formula & space group & case & theory & remark & result & expt. \\
\hline
alpha-quartz GeO$_{2}$ & P3$_{2}$21 & - & rigid-ion Morse (force field) & - & elastic modulus C$_{44}$ 19.76 GPa; Poisson's ratio (Hill) -0.129; polycrystalline longitudinal sound velocity 3.321 km s⁻¹; aggregate shear-wave velocity V$_{S}$ 2.479 km s⁻¹; elastic Debye temperature θ$_{D}$ 310.9 K & C44 38.6 GPa (single crystal, Brillouin scattering), longitudinal speed of sound 4.1 km/s (α-quartz, polycrystal), transverse speed of sound 2.55 km/s (α-quartz, polycrystal); GeO2 (amorphous): Poisson's ratio 0.214 (glass); GeO2 (tetragonal, P42/mnm): Debye temperature 870 K \\
ordered In$_{0.25}$Ga$_{0.75}$Se$_{0.625}$S$_{0.375}$ & P3m1 & - & SevenNet-0+D3(BJ) (machine-learned potential) & - & elastic modulus C$_{44}$ 7.00 GPa; Poisson's ratio (Hill) 0.295 & - \\
BP & P6$_{3}$/mmc & - & LDA & doubtful & elastic modulus C$_{44}$ 8.63 GPa; Poisson's ratio (Hill) 0.221 & BP (F-43m): Poisson's ratio 0.19 \\
BiBa2NbO6 & P4/mmm & - & SevenNet-l3i5 (machine-learned potential) & - & elastic modulus C$_{44}$ 37.62 GPa; Poisson's ratio (Hill) 0.276; polycrystalline longitudinal sound velocity 5.140 km s⁻¹; aggregate shear-wave velocity V$_{S}$ 2.861 km s⁻¹; elastic Debye temperature θ$_{D}$ 373.4 K & - \\
NbP & I4$_{1}$md & - & PBE & - & elastic modulus C$_{44}$ 97.64 GPa; Poisson's ratio (Hill) 0.267; polycrystalline longitudinal sound velocity 7.140 km s⁻¹; aggregate shear-wave velocity V$_{S}$ 4.026 km s⁻¹; elastic Debye temperature θ$_{D}$ 529.4 K & C44 109 GPa (tetragonal non-centrosymmetric, single crystal, 77 K, ultrasound pulse-echo) \\
Pt$_{5}$Fe & P-3m1 & - & EAM (force field) & - & elastic modulus C$_{44}$ 58.17 GPa & - \\
wurtzite MgS & P63mc & - & MACE-MPA-0 (machine-learned potential) & - & elastic modulus C$_{44}$ 20.46 GPa & - \\
Al$_{2}$NP & P3m1 & - & PBEsol & - & elastic modulus C$_{44}$ 47.25 GPa & - \\
AlZnCuMn & P4mm & - & PET-OMat-S (machine-learned potential) & - & elastic modulus C$_{44}$ 93.33 GPa; Poisson's ratio (Hill) 0.291; polycrystalline longitudinal sound velocity 5.380 km s⁻¹; aggregate shear-wave velocity V$_{S}$ 2.920 km s⁻¹; elastic Debye temperature θ$_{D}$ 410.6 K & - \\
GaAl5N3As3 & P3m1 & - & MACE-MPA-0 (machine-learned potential) & - & elastic modulus C$_{44}$ 39.62 GPa; Poisson's ratio (Hill) 0.346; polycrystalline longitudinal sound velocity 6.157 km s⁻¹; aggregate shear-wave velocity V$_{S}$ 2.987 km s⁻¹; elastic Debye temperature θ$_{D}$ 396.3 K & - \\
Bi$_{2}$ZrCu$_{2}$ & P-3m1 & - & PET-OMAD-S (machine-learned potential) & - & elastic modulus C$_{44}$ 8.11 GPa; Poisson's ratio (Hill) 0.312; polycrystalline longitudinal sound velocity 2.646 km s⁻¹; aggregate shear-wave velocity V$_{S}$ 1.383 km s⁻¹; elastic Debye temperature θ$_{D}$ 162.9 K & - \\
IrCaO$_{2}$S & P4/mmm & - & MACE-MPA-0 (machine-learned potential) & - & elastic modulus C$_{44}$ 27.95 GPa; Poisson's ratio (Hill) 0.332; polycrystalline longitudinal sound velocity 5.490 km s⁻¹; aggregate shear-wave velocity V$_{S}$ 2.757 km s⁻¹; elastic Debye temperature θ$_{D}$ 371.1 K & - \\
ordered In$_{0.5}$Ga$_{0.5}$Te & R3m & - & PBEsol+D3(BJ) & - & elastic modulus C$_{44}$ 20.82 GPa & - \\
AuRbC$_{2}$N$_{2}$ & R-3 & - & SevenNet-0 (machine-learned potential) & - & elastic modulus C$_{44}$ 2.66 GPa; Poisson's ratio (Hill) 0.339; polycrystalline longitudinal sound velocity 1.911 km s⁻¹; aggregate shear-wave velocity V$_{S}$ 0.943 km s⁻¹; elastic Debye temperature θ$_{D}$ 104.3 K & - \\
face-centered cubic Hf & - & - & PBEsol & - & elastic modulus C$_{44}$ 67.33 GPa & - \\
CdHg4S5 & R3m & - & Stillinger-Weber (force field) & - & elastic modulus C$_{44}$ 24.38 GPa & - \\
ZnPbSSe & P3m1 & - & PBEsol & - & elastic modulus C$_{44}$ -24.24 GPa & - \\
InP & P6$_{3}$mc & at the lattice parameters of InAs & PET-OMAD-S+D3(BJ) (machine-learned potential) & - & elastic modulus C$_{44}$ 26.34 GPa; Poisson's ratio (Hill) 0.214; polycrystalline longitudinal sound velocity 4.285 km s⁻¹; aggregate shear-wave velocity V$_{S}$ 2.586 km s⁻¹; elastic Debye temperature θ$_{D}$ 282.4 K & unstrained InP (F-43m): Poisson's ratio 0.36, longitudinal speed of sound 5.13 km/s, transverse speed of sound 3.1 km/s, Debye temperature 321 K \\
Hf$_{2}$CaPbO$_{6}$ & P4/mmm & - & MACE-MPA-0 (machine-learned potential) & - & elastic modulus C$_{44}$ 62.56 GPa; Poisson's ratio (Hill) 0.289; polycrystalline longitudinal sound velocity 5.831 km s⁻¹; aggregate shear-wave velocity V$_{S}$ 3.177 km s⁻¹; elastic Debye temperature θ$_{D}$ 437.1 K & - \\
Ca2TiSiO6 & P4/mmm & - & MACE-MPA-0 (machine-learned potential) & - & elastic modulus C$_{44}$ 131.9 GPa & - \\
ordered PbHf$_{0.5}$Zr$_{0.5}$O$_{3}$ & R3m & - & SevenNet-l3i5+D3(BJ) (machine-learned potential) & - & elastic modulus C$_{44}$ 47.06 GPa & - \\
TiN & - & at a pressure of 9 GPa & PBEsol & - & elastic modulus C$_{44}$ 179.3 GPa; Poisson's ratio (Hill) 0.233; polycrystalline longitudinal sound velocity 10.55 km s⁻¹; aggregate shear-wave velocity V$_{S}$ 6.226 km s⁻¹; elastic Debye temperature θ$_{D}$ 986.1 K & TiN (Fm-3m) at ambient pressure: Poisson's ratio 0.25, longitudinal speed of sound 9.4 km/s (Brillouin scattering), transverse speed of sound 5.72 km/s (Brillouin scattering); TiN (cubic, Fm-3m) at ambient pressure: C44 170 GPa; TiN (rock-salt (B1), Fm-3m) at ambient pressure: Debye temperature 636 K \\
Mg2SnSiSb4 & I-4 & - & SevenNet-0 (machine-learned potential) & - & elastic modulus C$_{44}$ 11.75 GPa & - \\
Ni$_{3}$Co$_{3}$Fe$_{2}$ & P-4m2 & - & EAM (force field) & - & elastic modulus C$_{44}$ 107.3 GPa; Poisson's ratio (Hill) 0.333; polycrystalline longitudinal sound velocity 5.278 km s⁻¹; aggregate shear-wave velocity V$_{S}$ 2.644 km s⁻¹; elastic Debye temperature θ$_{D}$ 394.9 K & - \\